DFT results

Task: estimate the r²SCAN0 result for spinel Sc2ZnO4.
Answer: enthalpy of formation -3.27 eV per atom

Task: estimate the r2SCAN meta-GGA result for ScPtAl (space group Pnma).
Answer: enthalpy of formation -1.23 eV per atom

Task: estimate the r²SCAN+rVV10 result for Be3MgPo2Te2 (space group P-4m2).
Answer: enthalpy of formation -0.40 eV per atom

Q: What does HSE06 hybrid DFT give for IrTaO4 (space group P21/c)?
A: The enthalpy of formation is -1.95 eV per atom.

Task: estimate the r2SCAN meta-GGA result for ReNbAlO6 (space group Cmmm) (non-spin-polarized).
Answer: enthalpy of formation -2.52 eV per atom

Task: estimate the r2SCAN meta-GGA result for ZnY2F8 (space group I-4).
Answer: enthalpy of formation -3.89 eV per atom

Task: estimate the r2SCAN meta-GGA result for Zr4TlTe5 (space group P-6m2).
Answer: enthalpy of formation -0.94 eV per atom

Task: estimate the r2SCAN meta-GGA result for KZr2O3 (space group P63/mmc).
Answer: enthalpy of formation -2.60 eV per atom

Task: estimate the r2SCAN meta-GGA result for FeMn4BaGe2Sb (space group P4/nmm).
Answer: enthalpy of formation -0.37 eV per atom

Q: What does r2SCAN meta-GGA give for titanite-type AlCaSiO4F?
A: The enthalpy of formation is -3.44 eV per atom.
Experiment gives it a formation enthalpy of -2728 kJ/mol, or -3.534 eV/atom (298.15 K, thermodynamic retrieval using the calorimetric entropy).

Q: What does r2SCAN meta-GGA give for AuBaK2BO3 (space group P6_3/mmc)?
A: The enthalpy of formation is -2.04 eV per atom.

Task: estimate the r2SCAN meta-GGA result for Na2NbSbO6 (space group P21/c).
Answer: enthalpy of formation -2.25 eV per atom

Q: What does r2SCAN meta-GGA give for Pt6TiMg (space group Fm-3m)?
A: The enthalpy of formation is -0.81 eV per atom.

Task: estimate the r2SCAN meta-GGA result for TaHfBaRbO6 (space group Cmcm).
Answer: enthalpy of formation -3.23 eV per atom

Task: estimate the r2SCAN meta-GGA result for W4Gd2O15 (space group P2_1/c).
Answer: enthalpy of formation -2.71 eV per atom

Q: What does r2SCAN meta-GGA give for Be4BPS4 (space group Pmn2_1)?
A: The enthalpy of formation is -1.00 eV per atom.

Task: estimate the r²SCANh result for BeNaN (space group Cmce).
Answer: enthalpy of formation -0.75 eV per atom

Task: estimate the r2SCAN meta-GGA result for TaHf2B2 (space group P4/mbm) (non-spin-polarized).
Answer: enthalpy of formation -0.55 eV per atom

Q: What does HSEsol give for In15Ba24SbP32 (space group P1)?
A: The enthalpy of formation is -0.94 eV per atom.

Q: What does r2SCAN meta-GGA give for ordered Cd0.5Zn0.5SnO3 (space group R3)?
A: The enthalpy of formation is -1.67 eV per atom.

Task: estimate the r²SCAN+rVV10 result for Hf2Se3 (space group Fddd).
Answer: enthalpy of formation -1.44 eV per atom

Task: estimate the r²SCAN+rVV10 result for Zn15Ge (space group P-6m2).
Answer: enthalpy of formation 0.05 eV per atom

Task: estimate the r2SCAN meta-GGA result for ZnSc3Ga3O10 (space group P2/m).
Answer: enthalpy of formation -2.81 eV per atom

Task: estimate the r²SCAN+U result for MgNi2O3 (space group Immm).
Answer: enthalpy of formation -1.85 eV per atom

Task: estimate the r²SCAN+rVV10 result for Bi8W44Zr8Cs (space group P4/mmm).
Answer: enthalpy of formation -0.05 eV per atom

Q: What does HSE06 hybrid DFT give for perovskite calcium tin oxide?
A: The enthalpy of formation is -2.30 eV per atom.

Task: estimate the r2SCAN meta-GGA result for Sn2Hf3C2 (space group R-3m).
Answer: enthalpy of formation -0.73 eV per atom

Task: estimate the r2SCAN meta-GGA result for Pt3Mg (space group P6_3/mmc).
Answer: enthalpy of formation -0.58 eV per atom
In the lab, Pt3Mg (Pm-3m) shows a formation enthalpy of -178 kJ/mol (powder, 298 K, solution calorimetry in tin).

Task: estimate the r2SCAN meta-GGA result for Hf29InN40 (space group Cm).
Answer: enthalpy of formation -1.78 eV per atom

Q: What does r²SCAN+rVV10 give for Sn2GaSb (space group I-42d)?
A: The enthalpy of formation is -0.02 eV per atom.

Task: estimate the r2SCAN meta-GGA result for STO (space group R-3c).
Answer: enthalpy of formation -3.45 eV per atom
Experiment gives SrTiO3 (Pm-3m) a formation enthalpy of -1671 kJ/mol (298 K, Kubaschewski's thermochemical tables).

Q: What does DFT-LDA give for scandium digermanide (space group Cmcm)?
A: The enthalpy of formation is -0.68 eV per atom.